Computed values

formula	symmetry	case	functional	result	expt.
HfSSe	P3m1	-	PBE+D3(BJ)	unit-cell parameter a 3.660 angstrom; lattice parameter c 5.913 angstrom; D_calc 7.010 g/cm^3; mean nearest-neighbour distance 2.583 angstrom; average interlayer distance d 5.913 angstrom	-
Nb4FeSi	P4/mcc	silicon-site tin (Sn_Si), 1 in 4	DFT (PBE)	unit-cell parameter a 6.216 angstrom; lattice parameter c 5.151 angstrom; average distance from the dopant site to its 10 nearest neighbors 2.788 angstrom; ΔV/V (per-atom volumes) 2.867 %	-
Ga2Al3As4Sb	Cm	-	DFT (PBE)	unit-cell parameter a 7.147 angstrom; b 4.126 angstrom; lattice parameter c 17.01 angstrom	-
Pt2Mo-type VNi2	-	-	DFT (PBEsol)	unit-cell parameter a 2.494 angstrom; b 3.520 angstrom; lattice parameter c 7.505 angstrom; D_calc 8.486 g/cm^3; mean nearest-neighbour distance 2.487 angstrom; shortest interatomic distance d_min 2.485 angstrom	a = 2.559, b = 3.549, c = 7.641 Å (diffraction, on the paper's own axes)
Mg2In3AlO8	R-3m	-	DFT (PBEsol)	unit-cell parameter a 6.221 angstrom; lattice parameter c 15.04 angstrom; D_calc 5.415 g/cm^3; mean nearest-neighbour distance 2.010 angstrom; average distance from Mg to its 4 nearest neighbors 2.025 angstrom	-
BiSb5Te9	Cm	-	PBE+D3(BJ)	unit-cell parameter a 20.10 angstrom; b 4.291 angstrom; lattice parameter c 14.06 angstrom; D_calc 6.839 g/cm^3; mean nearest-neighbour distance 3.036 angstrom; β angle of the conventional unit cell 128.1 degrees	-
La2Co3	Cmce	cobalt-site iron (Fe_Co) (site 1 of 2), 16.7% Fe	DFT (PBEsol)	unit-cell parameter a 4.665 angstrom; b 10.09 angstrom; lattice parameter c 7.758 angstrom; average distance from the dopant site to its 4 nearest neighbors 2.349 angstrom; ΔV/V (per-atom volumes) 0.860 %	-
Cd2STe	P3m1	-	DFT (PBE)	unit-cell parameter a 4.434 angstrom; lattice parameter c 7.276 angstrom; D_calc 5.154 g/cm^3; mean nearest-neighbour distance 2.647 angstrom; average distance from Te to its 4 nearest neighbors 2.818 angstrom	-
sulvanite-type copper tantalum sulfide	-	copper-site cadmium (Cd_Cu), 1 in 12	DFT (PBEsol)	unit-cell parameter a 5.463 angstrom; average distance from the dopant site to its 4 nearest neighbors 2.574 angstrom; ΔV/V (per-atom volumes) 2.751 %	-
Pb4SnSeTe4	R3m	-	DFT (PBE)	unit-cell parameter a 4.566 angstrom; lattice parameter c 55.96 angstrom; D_calc 7.577 g/cm^3; mean nearest-neighbour distance 3.201 angstrom; shortest interatomic distance d_min 3.096 angstrom	-
GeSi3	P21/m	-	DFT (PBE)	unit-cell parameter a 6.445 angstrom; b 3.902 angstrom; lattice parameter c 6.758 angstrom; D_calc 3.066 g/cm^3; mean nearest-neighbour distance 2.384 angstrom; β angle of the conventional unit cell 90.03 degrees	-
GaAl5As6	Pmm2	-	DFT (PBEsol)	unit-cell parameter a 4.021 angstrom; b 12.07 angstrom; lattice parameter c 5.680 angstrom	-